First-principles data

According to SevenNet-0 (machine-learned potential), MnGaSi in I4/mmm (-1% biaxial strain in the (001) plane) (remark: doubtful: it relaxed to a cell whose proportions differ from the given one's by over 8%) has a volume of 13.5 Å³ per atom.

At the hybrid DFT (HSE06) level, InSb in Cmcm (+2.4% biaxial strain in the (010) plane) shows a volume of 28.9 Å³ per atom. When unstrained InSb (F-43m) is measured, the volume is 33.85 Å³/atom (diffraction).

According to GFN1-xTB (tight binding), SnGe in P3m1 (+1.5% biaxial strain in the (11-20) plane) has a volume of 28.7 Å³ per atom.

At the hybrid DFT (HSE06) level, Ba₃MgTe₄ in Pm3̄m shows a volume of 40.3 Å³ per atom.

According to DFT-PBEsol, BaAu₃Si in R3m has a volume of 22.6 Å³ per atom.

At the DFT (r2SCAN) level, Sr2Ru4Ge2AsP in Amm2 shows a volume of 18.9 Å³ per atom.

At the EAM (force field) level, CoPt2Ni in C2/m shows a volume of 12.8 Å³ per atom.

At the DFT-PBEsol level, CoCu₂In₂ in P3m1 shows a volume of 15.9 Å³ per atom.

According to DFT (r2SCAN), RuPt₂RhAl₂ in P4̄m2 has a volume of 16.8 Å³ per atom.

According to r²SCAN+SOC, CrB-type NbB in Cmcm has a volume of 11.4 Å³ per atom. Measurements on NbB (Cmcm) find a volume of 11.39 Å³/atom (diffraction).

According to revTPSS, orthorhombic perovskite KNbO₃ has a volume of 13.2 Å³ per atom. Measurements on KNbO3 (Amm2) find a volume of 12.94 Å³/atom (diffraction).

According to HISS, Cu2AsTe in P-6m2 has a volume of 18.1 Å³ per atom.